At the DFT-PBEsol level, an orthorhombic ordered MnP0.5As0.5(0 1 0) slab (No. 26) (11.8 Å slab) shows a magnetic moment of 0.90 μ_B/atom.
At the DFT-PBE level, a hexagonal CoRh(11-20) slab (No. 187) (5.3 Å slab) shows a magnetic moment of 1.50 μ_B/atom.
At the WC level, L10 CoPt (P4/mmm) shows a magnetic moment of 1.13 μ_B/atom. Experimentally, it has a net moment of 1.2 μB/atom.
At the DFT (LDA) level, hexagonal Mn6NdSi6 (No. 191) shows a magnetic moment of 0.25 μ_B/atom.
According to WC, a slab model of the (010) surface of BFe (approx. thickness 7 Å, Co instead of the outermost Fe) has a magnetic moment of 0.41 μ_B/atom.
At the DFT-PBEsol level, orthorhombic FeNi3 (No. 59) shows a magnetic moment of 1.12 μ_B/atom. As measured, FeNi3 (Pm-3m) has a saturation moment per atom of 1.183 μB (magnetic induction).
At the DFT (LDA) level, an orthorhombic MnNiP(0 1 0) slab (No. 62) (3.4 Å slab) shows a magnetic moment of 1.21 μ_B/atom.
At the DFT-PBE level, hexagonal SeV (No. 194) (remark: not the ground state) shows a magnetic moment of 1.23 μ_B/atom.
At the vdW-DF-C09 level, hexagonal Co4TiW (No. 187) shows a magnetic moment of 0.29 μ_B/atom.
According to DFT-HSE06, tetragonal CrN4Ti3 (No. 123) has a magnetic moment of 0.33 μ_B/atom.
According to DFT-PBE, a L10 AuNi(1 1 0) slab (8.3 Å slab) has a magnetic moment of 0.22 μ_B/atom.
According to DFT-PBEsol, a trigonal CoCu2(0001) slab (No. 164) (6.3 Å slab) has a magnetic moment of 0.53 μ_B/atom.
At the DFT (LDA) level, the (101) surface of CuAl2-type CrSb2 (I4/mcm) (8.6 Å film) shows a magnetic moment of 0.73 μ_B/atom.
According to DFT-PBEsol, the (10-10) surface of PdNi (R-3m) (6.1 Å film) has a magnetic moment of 0.55 μ_B/atom.
At the DFT (LDA) level, a sheet of VSn2S6 (C2/m) (2 layers) shows a magnetic moment of 0.09 μ_B/atom.
According to DFT-PBE, a monoclinic AuNi2(1 0 0) slab (No. 12) (13.1 Å slab) has a magnetic moment of 0.41 μ_B/atom.